First-principles data

Within DFT-PBE, the Co-Pt compound CoPt (space group Pm-3m) is found to have a density of states N(E) averaged over approximately E_F ± 0.2 eV of 1.625 states/eV per atom, a ⟨v_F⟩ of 2.454 10⁵ m/s, a DOS spin polarization near E_F of -86.64 % and a maximum atom-resolved spin moment of 1.965 Bohr magnetons. Experiment gives CoPt (P4/mmm) an ordered moment of 1.7 μB (for Co, on a powder).
W3TaSi3Ge (space group Pmm2) ((100)-plane biaxial strain: -2.4%, cell clamped out of plane) was studied in DFT-PBEsol, where its density of states N(E) averaged over approximately E_F ± 0.2 eV equals 0.502 states/eV per atom, its ΔE vs. the undeformed cell equals 28.77 meV atom⁻¹ and its half-trace of the in-plane stress tensor (compression negative) equals -13.21 GPa.
Within DFT-PBEsol, strontium cerium hydride (SrCeH6) (space group R-3m) (sheared by +2.25% between the [0001] and [1-100] axes) (remark: doubtful) is found to have a density of states N(E) averaged over approximately E_F ± 0.2 eV of 0.339 states/eV per atom and a DOS spin polarization near E_F of 58.02 %.
Pt2SSe2Te (space group P3m1) was studied in LAK, where its density of states N(E) averaged over approximately E_F ± 0.2 eV equals 0.510 states/eV per atom.
IrO2 (space group P42/mnm) (-2% uniaxial strain along [001]) was studied in DFT (LDA), where its density of states N(E) averaged over approximately E_F ± 0.2 eV equals 0.447 states/eV per atom, its ΔE vs. the undeformed cell equals 6.879 meV atom⁻¹ and its tension-positive uniaxial stress equals -10.92 GPa.
hafnium titanium silicide (HfTi3Si4) (space group Pm) (+2% (001) biaxial strain) was studied in DFT (r2SCAN), where its density of states N(E) averaged over approximately E_F ± 0.2 eV equals 0.277 states/eV per atom, its ΔE vs. the undeformed cell equals 10.79 meV atom⁻¹ and its half-trace of the in-plane stress tensor (compression negative) equals 5.652 GPa.
Within DFT (r2SCAN), the Ba-Ir-Ag-In compound BaIrAgIn2 (space group I4mm) (uniaxial ε_[110] = +1%, ε_⊥ = 0) is found to have a density of states N(E) averaged over approximately E_F ± 0.2 eV of 0.578 states/eV per atom, a ΔE vs. the undeformed cell of 0.400 meV atom⁻¹ and a tension-positive uniaxial stress of 0.698 GPa.
the Ca-Ag-Zn compound CaAgZn2 (space group Fm-3m) was studied in DFT-PBE, where its density of states N(E) averaged over approximately E_F ± 0.2 eV equals 0.502 states/eV per atom and its ⟨v_F⟩ equals 6.513 10⁵ m/s.
Within DFT (LDA), bcc Fe is found to have a density of states N(E) averaged over approximately E_F ± 0.2 eV of 0.949 states/eV per atom, a ⟨v_F⟩ of 4.306 10⁵ m/s, a DOS spin polarization near E_F of 39.97 % and a maximum atom-resolved spin moment of 2.035 Bohr magnetons. In experiments on Fe (Im-3m), the ordered moment is 2.22 μB (bcc, for Fe, polarised neutron diffraction).
Within DFT-PBE, zirconium titanium nitride (ZrTi2N3) (space group Immm) is found to have a density of states N(E) averaged over approximately E_F ± 0.2 eV of 0.407 states/eV per atom.
SiC (space group P63/mmc) (under uniaxial strain of -2% in the [11-20] direction) was studied in PW91, where its density of states N(E) averaged over approximately E_F ± 0.2 eV equals 0.112 states/eV per atom.
Si7C (space group P-43m) (+1.6% (111) biaxial strain) was studied in PW91, where its density of states N(E) averaged over approximately E_F ± 0.2 eV equals 0.050 states/eV per atom.